First-principles data

r2SCAN+SOC gives MgTaPt₂ [#123] a calculated band gap Eg of 0.0 eV.
LDA (VWN) gives W₅Pt [#65] a calculated band gap Eg of 0.0 eV.
HSE06 gives CSi₅ [#44] (remark: doubtful) a calculated band gap Eg of 0.2 eV.
HSE06 gives ordered HgSe₀.₅Te₀.₅ [#156] (on the lattice of Cd2SeTe) a calculated band gap Eg of 0.0 eV.
HSE06+D3(BJ) predicts that TeO2 [Pmc21] has a calculated band gap Eg of 4.4 eV. Measurements on TeO2 (α, P41212) find an optical gap of 3.75 eV.
HSEsol predicts that Sc₂ZnSi₂ [#127] has a calculated band gap Eg of 0.0 eV.
r2SCAN predicts that Ba₂CdTeO₆ [#148] (+3.6% biaxial strain in the (0001) plane, other dimensions held) has a calculated band gap Eg of 1.5 eV. Measurements on unstrained Ba2CdTeO6 (I4/m) find a band gap of 3.3 eV (powder, diffuse reflectance).
HSE12s gives magnesium cyanamide [#166] (+1% biaxial strain in the (11-20) plane, other dimensions held) a calculated band gap Eg of 5.1 eV.